Within DFT-PBEsol, a (100)-oriented TlInBi2 surface [Pmma] (7.2 Å film) is found to have a work function of 4.09 eV.
The (11-20) surface of GaAl2Sb3 [P3m1] (8.8 Å film) was studied in DFT-PBE, where its electron affinity equals 4.00 eV.
Within DFT-PBE, MoGeSi [I4mm] is found to have an elastic constant C33 of 383.9 GPa and an elastic constant C44 of 161.5 GPa.
Within HSE06@PBE, In4Te2SeS [Cm] is found to have a theoretical band gap of 0.58 eV.
YCl3 (yttrium chloride) [P63/m] was studied in DFT-PBEsol, where its volume equals 23.0 Å³ per atom. Experiment gives YCl3 (C2/m) a volume of 31.05 Å³/atom (diffraction).
Within DFT-PBE, neutral In_{Sb} in InAlAsSb [Pmm2] (32-atom cell) is found to have a mean outward shift of the defect site's first shell of neighbours of -0.016 Å and a largest shift of a host atom of 0.375 Å.
Al3As2P [Cc] was studied in optB88-vdW, where its hole mass (harmonic mean over directions) equals 0.288 m_e.
Within DFT-r2SCAN, neutral V_{O} (next to 2 Ti and 1 Zr) in HfZrTi2O8 [C222] (36-atom cell) is found to have a largest spin moment on one atom of 0.206 μB.
Within DFT (LDA), neutral V_{Se} in TaWS2Se2 [P-6m2] (24-atom cell, from the pure elements) (remark: doubtful: it includes the strain energy of another functional's geometry) is found to have a formation energy of 2.55 eV.
Within DFT-PBE, the (111) surface plane of cubic potassium hexabromoplatinate(IV) (18.3 Å film) is found to have a surface energy of 0.05 J/m².
The (10-10) surface of TaNb2C3 [P-3m1] (5.5 Å film) was studied in DFT-PBE, where its surface energy equals 3.14 J/m².
Se_{I} in a sheet of Sb2S2BrI (25% Se) was studied in LAK (remark: doubtful), where its electron affinity equals 5.40 eV.